Within HSE, La2Mn3Sb3O14 (No. 12) is found to have a theoretical direct band gap of 2.55 eV and a theoretical band-gap energy (incl. SOC) of 2.42 eV.

Within HSE, Cs2PoI6 (Fm-3m) is found to have a theoretical direct band gap of 2.48 eV, a theoretical band-gap energy (incl. SOC) of 1.51 eV and a theoretical minimum vertical band gap in the presence of SOC of 1.51 eV.

CsGdPo2 (No. 166) was studied in HSE, where its theoretical direct band gap equals 1.78 eV and its theoretical band-gap energy (incl. SOC) equals 0.96 eV.

phosphorus oxynitride (No. 1) was studied in HSE, where its theoretical direct band gap equals 6.67 eV and its theoretical band-gap energy (incl. SOC) equals 6.67 eV.

PbPdTeO6 (No. 163) was studied in HSE, where its theoretical direct band gap equals 2.66 eV, its theoretical band-gap energy (incl. SOC) equals 2.22 eV and its theoretical minimum vertical band gap in the presence of SOC equals 2.61 eV.

Rb3SrCd2F9 (P-3m1) was studied in r²SCAN, where its theoretical direct band gap equals 4.88 eV.

Within HSE, BaLaCuO3 (Cmcm) is found to have a theoretical direct band gap of 3.87 eV and a theoretical band-gap energy (incl. SOC) of 3.76 eV.

Within HSE, ordered K0.5Na0.5PbCl3 (No. 146) is found to have a theoretical direct band gap of 4.35 eV, a theoretical band-gap energy (incl. SOC) of 3.18 eV and a theoretical minimum vertical band gap in the presence of SOC of 3.21 eV.

C2H3AgN4 (No. 15) was studied in r2SCAN+rVV10, where its theoretical direct band gap equals 3.55 eV.

Within HSE, Sc2Te3 (Immm) is found to have a theoretical direct band gap of 1.34 eV, a theoretical band-gap energy (incl. SOC) of 0.29 eV and a theoretical minimum vertical band gap in the presence of SOC of 1.04 eV.

Within HSE, BaHgGeSe4 (Ama2) is found to have a theoretical direct band gap of 2.12 eV, a theoretical band-gap energy (incl. SOC) of 2.09 eV and a theoretical minimum vertical band gap in the presence of SOC of 2.09 eV. Measurements on it find a band gap of 2.49 eV (powder) and a band gap of 2.49 eV (orthorhombic).

Rb2HgPuCl6 (P-1) was studied in r2SCAN+rVV10, where its theoretical direct band gap equals 0.60 eV and its theoretical band-gap energy (incl. SOC) equals 0.64 eV.

YbTh(PO4)2 (No. 5) was studied in r²SCAN, where its theoretical direct band gap equals 0.22 eV and its theoretical band-gap energy (incl. SOC) equals 0.08 eV.

Within HSE, C36H16N4O2 (No. 2) is found to have a theoretical direct band gap of 1.16 eV and a theoretical band-gap energy (incl. SOC) of 1.16 eV.

KLi2OsBr8 (No. 2) was studied in HSE, where its theoretical direct band gap equals 1.17 eV.

Within r²SCAN, Tl2SrPbO6 (R3) is found to have a theoretical direct band gap of 0.38 eV and a theoretical band-gap energy (incl. SOC) of 0.34 eV.

Ce4N2Te2Se (No. 12) was studied in HSE, where its theoretical direct band gap equals 0.72 eV.

Ag2BeSiSe4 (No. 82) was studied in HSE, where its theoretical direct band gap equals 2.44 eV and its theoretical band-gap energy (incl. SOC) equals 2.40 eV.

NiCoGaO4 (No. 91) was studied in HSE, where its theoretical direct band gap equals 3.52 eV.

Within HSE, Na2ScInBr6 (No. 146) is found to have a theoretical direct band gap of 3.35 eV and a theoretical band-gap energy (incl. SOC) of 3.22 eV.

LiBi2TaS6 (No. 146) was studied in HSE, where its theoretical direct band gap equals 1.93 eV, its theoretical band-gap energy (incl. SOC) equals 1.50 eV and its theoretical minimum vertical band gap in the presence of SOC equals 1.54 eV.

Within HSE, Cs2TiF7 (No. 15) is found to have a theoretical direct band gap of 2.01 eV.

Within HSE, Ba6SrZr(BO3)6 (No. 148) is found to have a theoretical direct band gap of 5.93 eV and a theoretical band-gap energy (incl. SOC) of 5.87 eV.

Within HSE, Ba2CuZnCr2F14 (C2/c) is found to have a theoretical direct band gap of 4.38 eV.

Within HSE, Na2FeU2(C2O4)6·4H2O (No. 2) is found to have a theoretical direct band gap of 2.74 eV.

Within HSE, PmCuMgSe3 (No. 11) (remark: 4f levels left out) is found to have a theoretical direct band gap of 1.50 eV.

Within HSE, Ra2YbSbO6 (No. 225) is found to have a theoretical direct band gap of 4.56 eV.

Within HSE, Pu2H2TeSe (P-3m1) is found to have a theoretical direct band gap of 0.93 eV.

Pr2US5 (Pnma) was studied in HSE (remark: 4f levels left out), where its theoretical direct band gap equals 1.54 eV.

RbNpWO6 (No. 74) was studied in r²SCAN, where its theoretical direct band gap equals 0.46 eV and its theoretical band-gap energy (incl. SOC) equals 0.13 eV.

CsKLiH3 (P21/m) was studied in HSE, where its theoretical direct band gap equals 4.01 eV and its theoretical band-gap energy (incl. SOC) equals 3.90 eV.

Within HSE, Rb3KAs2O5 (No. 8) is found to have a theoretical direct band gap of 4.65 eV and a theoretical band-gap energy (incl. SOC) of 4.63 eV.